{"compound": "BaCu2SnS4", "space_group": "P3121, #152", "system": "point defect Br_S (site 1 of 2), 1 in 12", "method": "HSE06", "remark": "doubtful: a hybrid seldom loses a moment, so this one has probably kept a false state from its start", "calculated widest band gap in the vicinity of the Fermi level [eV]": 0.831, "calculated energy gap between occupied and unoccupied states [eV]": 0.000, "net μ_spin per cell [μ_B]": 0.000, "largest single-site spin moment (m_max) [μ_B]": 0.000, "measured": "undoped BaCu2SnS4 (P3121): band gap = 1.96 eV (powder, 295 K, diffuse reflectance)"}
{"compound": "RhTaO4", "space_group": "P2/c, #13", "system": "point defect Ir_Rh, 1 in 4", "method": "PBEsol", "calculated widest band gap in the vicinity of the Fermi level [eV]": 0.421, "calculated energy gap between occupied and unoccupied states [eV]": 0.421}